Task: estimate the GFN1-xTB (tight binding) result for ordered W0.5Mo0.5Se1.75Te0.25 (space group P3m1, trigonal).
Answer: second-order elastic constant C13 13.67 GPa, second-order elastic constant C33 93.01 GPa, second-order elastic constant C44 13.38 GPa and ν (Hill average) 0.238

Q: What does PBEsol give for Ga6PAs2Sb3 (space group Pm, monoclinic) (+1% [010] uniaxial strain)?
A: The a-axis length is 7.142 Å, the lattice parameter b is 4.187 Å, the c lattice constant is 10.12 Å, the calculated density is 5.291 g/cm^3, the average nearest-neighbour interatomic distance is 2.474 Å and the minimum first-shell coordination distance d_min of P is 2.349 Å.

Q: What does PBE give for WNb2TaP4 (space group R3m, rhombohedral)?
A: The calculated band gap is 0.00 eV.

Q: What does PBE give for PbZnCdSn2S5 (space group I4mm)?
A: The E_form is -0.45 eV/atom.

Task: estimate the PBE result for ZnSiN2 (space group P3m1).
Answer: bulk elastic modulus 166 GPa

Task: estimate the EAM (force field) result for TiCu2Au (space group F-43m, cubic) (remark: without LO-TO splitting).
Answer: top zone-centre optical mode 232 cm-1

Q: What does optB88-vdW give for NiPtRu2 (space group P3m1, trigonal) (biaxially strained by -0.5% in the (0001) plane)?
A: The volume is 13.7 Å³/atom.

Q: What does r2SCAN give for CoNi2B3 (space group C2/m)?
A: The DOS near EF (about ±0.4 eV) is 0.341 states/eV per atom.

In experiments on GaLiO2 (Pna21), the volume is 10.75 Å³/atom (diffraction).
Task: estimate the LDA result for alpha-GaLiO2.
Answer: volume 8.7 Å³/atom

In experiments on unstrained SnCs2Cl6 (Fm-3m), the volume is 30.77 Å³/atom (diffraction).
Q: What does PBEsol give for vacancy-ordered double perovskite SnCs2Cl6 (biaxially strained by +1% in the (001) plane)?
A: The volume is 31.4 Å³/atom.

Q: What does PBE give for Ti2LuRbO6 (space group Amm2, orthorhombic)?
A: The volume is 12.5 Å³/atom.

Task: estimate the PBE result for In4P3N (space group P-43m).
Answer: a-axis length 5.721 Å, calculated density 5.020 g/cm^3 and average nearest-neighbour interatomic distance 2.376 Å

Q: What does PET-OMAD-S (machine-learned potential) give for SnPbAg2Te4 (space group I-4, tetragonal) (biaxially strained by +0.8% in the (001) plane)?
A: The volume is 35.9 Å³/atom.

Q: What does PBEsol give for Sn2AuSb2 (space group Aea2, orthorhombic) (biaxially strained by -2% in the (001) plane)?
A: The a-axis length is 6.436 Å, the lattice parameter b is 11.82 Å, the c lattice constant is 6.569 Å, the calculated density is 9.008 g/cm^3, the average nearest-neighbour interatomic distance is 2.859 Å and the minimum first-shell coordination distance d_min of Au is 2.858 Å.

In the lab, SiO2 (P42/mnm) shows an optical gap of 8.75 eV (single crystal, 290 K, optical absorption threshold).
Q: What does PBE give for orthorhombic tridymite (SiO2) (space group C222_1, orthorhombic)?
A: The calculated minimum direct energy gap is 5.492 eV.

Q: What does HSE06@PBE give for Rb3Cl2Br (space group P-6m2) (+2.4% uniaxial strain along [0001])?
A: The calculated minimum direct energy gap is 5.240 eV.

Task: estimate the r2SCAN result for a two-dimensional (2D) nanosheet of ordered W0.5Mo0.5SSe.
Answer: effective mass of electrons 0.41 m₀

When Al2O3 (R-3c) is measured, the volume is 8.48 Å³/atom (diffraction).
Q: What does PBEsol give for α-Al2O3 (space group R-3c)?
A: The volume is 8.6 Å³/atom.

Q: What does PET-OMat-S (machine-learned potential) give for CuNb (space group P6_3/mmc, hexagonal) (remark: without LO-TO splitting)?
A: The top zone-centre optical mode is 333 cm-1.

Task: estimate the r2SCAN result for ordered Sn0.5Ge1.5SiN4 (space group Pm, monoclinic).
Answer: minimum first-shell coordination distance d_min of Sn 1.949 Å and longest Sn–neighbour distance in the first coordination sphere 2.009 Å

Q: What does PET-OMAD-S (machine-learned potential) give for ordered In0.5Al0.5P0.25As0.75 (space group R3m, rhombohedral)?
A: The volume is 24.8 Å³/atom.

Task: estimate the SevenNet-l3i5 (machine-learned potential) result for ordered K0.5Rb0.5Fe2As2 (space group Cmmm, orthorhombic).
Answer: E_form -0.33 eV/atom

Q: What does LAK give for Ir3LaGeSi (space group P6/mmm, hexagonal) (remark: doubtful)?
A: The DOS near EF (about ±0.4 eV) is 0.275 states/eV per atom.

Task: estimate the LDA result for InBN2 (space group P-6m2, hexagonal) (remark: without LO-TO splitting).
Answer: top zone-centre optical mode 917 cm-1

Task: estimate the PBE0@PBE result for scheelite-type NaO4I (space group I41/a).
Answer: calculated band gap 4.69 eV

Task: estimate the PBEsol result for Zr5CN4 (space group R-3m).
Answer: DOS near EF (about ±0.2 eV) 0.336 states/eV per atom

Experimentally, unstrained IrO2 (P42/mnm) has a density of 11.7 g/cm³. Experimentally, unstrained IrO2 (tetragonal, P42/mnm) has a = 4.498, c = 3.154 Å.
Task: estimate the r2SCAN result for rutile IrO2 (biaxially strained by -2% in the (110) plane).
Answer: a-axis length 4.489 Å, c lattice constant 3.115 Å, calculated density 11.87 g/cm^3, average nearest-neighbour interatomic distance 1.948 Å, minimum first-shell coordination distance d_min of Ir 1.923 Å and longest Ir–neighbour distance in the first coordination sphere 1.995 Å

Task: estimate the r2SCAN result for VNb3C3Si (space group P3m1, trigonal) (-1% [1-100] uniaxial strain).
Answer: DOS near EF (about ±0.4 eV) 0.476 states/eV per atom, strain energy 1.052 meV per atom and uniaxial stress (tension positive) -2.834 GPa

Task: estimate the MACE-MPA-0 (machine-learned potential) result for In3B2PSb4 (space group R3m, rhombohedral).
Answer: E_form 0.25 eV/atom

Q: What does PBEsol+SOC give for B2 HgLa (biaxially strained by +3% in the (001) plane)?
A: The lowest q = 0 optical phonon frequency ν_opt (minus sign if imaginary) is 76.26 cm-1.

Task: estimate the r2SCAN+rVV10 result for Nb2HfZr2N5 (space group R3m, rhombohedral) (remark: doubtful).
Answer: DOS near EF (about ±0.2 eV) 0.300 states/eV per atom

Q: What does PBEsol give for CuPt-ordered GaAs0.5Sb0.5 (space group R3m, rhombohedral)?
A: The DOS near EF (about ±0.2 eV) is 0.026 states/eV per atom.